Simulation summary

Compound; Space group; experiment; Functional; Volume [Å³ per atom]
KAgO; I4/mmm, No. 139; volume = 22.40 Å³/atom (diffraction); LDA; 20